Simulation summary

compound  space group  case  method  remark  result  experiment
Ga₂CuLiS₄  Fmm2  -  PBE+D3(BJ)  doubtful: it includes the strain energy of another functional's geometry  E − E(I4̄ ordering) 9.990 meV atom⁻¹  -
berlinite (AlPO₄)  P3₁21  -  LDA  -  atomic volume 12.5 Å^3/atom  volume = 12.88 Å³/atom (298 K, diffraction)
Ni₂Fe₃  P4/mmm  +1.5% (100) biaxial strain, out-of-plane dimension fixed  PBE  -  density of electronic states g(E) within roughly 0.2 eV on either side of the Fermi level 0.705 states/eV per atom; spin polarization near EF -46.83 %; maximum local spin moment 2.683 Bohr magnetons; avg. in-plane stress (+ = tension) 6.103 GPa  unstrained Fe0.6Ni0.4 (alloy, Fm-3m): ordered moment = 2.44 μB (polycrystal, for Fe, 298 K, disordered, neutron scattering)
Ag2In  Pmm2  -1.2% biaxial strain in the (100) plane  PBE+D3  doubtful  total energy per atom referenced to zero strain 2.118 meV atom⁻¹  -